First-principles data

At the vdW-DF level, rhombohedral ZrHfO4 (space group R-3m) (remark: doubtful: it includes the strain energy of another functional's geometry) shows a ΔH_f of -3.60 eV per atom.

At the AM05 level, cubic Ni2SiO4 (space group Fd-3m) (-2.4% biaxial strain in the (111) plane) shows a maximum spin magnetic moment on a single atom of 1.560 μB. Experimentally, unstrained Ni2SiO4 (Pnma) has an ordered moment of 2.03 μB (for Ni, 2 K, neutron powder diffraction).

At the PET-OMat-S (machine-learned potential) level, PbGe3 (space group P-6m2) shows an atomic volume of 28.5 Å3/atom.

At the DFT-PBE level, orthorhombic Hf2SrBaO6 (space group Pmm2) (+3% biaxial strain in the (100) plane) shows an atomic volume of 15.3 Å3/atom.

At the bond-order (force field) level, trigonal Cd2SeTe (space group P3m1) shows an atomic volume of 30.7 Å3/atom.

At the DFT (LDA) level, trigonal VMoS2Se2 (space group P3m1) shows a N(E) within ~0.4 eV of E_F of 0.404 states/eV per atom, a spin polarisation of the electronic states near the Fermi level of -8.60 % and a maximum spin magnetic moment on a single atom of 0.496 μB.

According to MS2, tetragonal CdCaF4 (space group P4/mmm) has an orientationally averaged effective hole mass (harmonic average) of 2.027 m_e.

At the MACE-MPA-0 (machine-learned potential) level, IrNi3Si8 (space group Cmmm) shows an atomic volume of 14.0 Å3/atom.

According to DFT-PBE, hexagonal TaP (space group P-6m2) (+1.2% biaxial strain in the (0001) plane) has a minimum optical phonon frequency ω_min at the Γ point (imaginary modes negative) of 326.0 cm⁻¹.

At the DFT-PBEsol level, zinc-blende GaP (space group F-43m) (+2% uniaxial strain along [110], other dimensions held) (remark: without LO-TO splitting) shows a highest Γ-point phonon frequency of 352 cm⁻¹. Experiment gives unstrained GaP (zinc blende, F-43m) a highest zone-centre phonon of 367 cm⁻¹ (Raman spectroscopy).

According to optB86b-vdW, CdI2-type HfSe2 has an atomic volume of 24.9 Å3/atom.

According to vdW-DF, monoclinic Mg2GeSiN4 (space group Pc) has an orientationally averaged effective hole mass (harmonic average) of 1.711 m_e.

According to DFT-PBE, hexagonal PdFe3 (space group P-6m2) has a ρ_calc of 8.727 g/cm³, a mean NN distance of 2.607 Å, a lattice parameter a of 2.641 Å, a cell length c of 8.627 Å and an average distance from the Fe site to its 12 nearest neighbors of 2.634 Å.

At the rev-vdW-DF2 level, Mo2Se3Te (space group P3m1) (+1.6% biaxial strain in the (0001) plane) shows a lattice parameter a of 3.414 Å, a cell length c of 13.17 Å, a ρ_calc of 6.949 g/cm³, a mean NN distance of 2.587 Å, a minimum first-shell distance around Mo of 2.553 Å and a d_max from Mo to its first coordination shell of 2.721 Å.

According to DFT-HSE06, trigonal GeSi11 (space group P3m1) has a calculated bandgap energy of 1.12 eV.

According to PET-OMat-S (machine-learned potential), InScN2 (space group R3m) has a bulk modulus B of 129 GPa.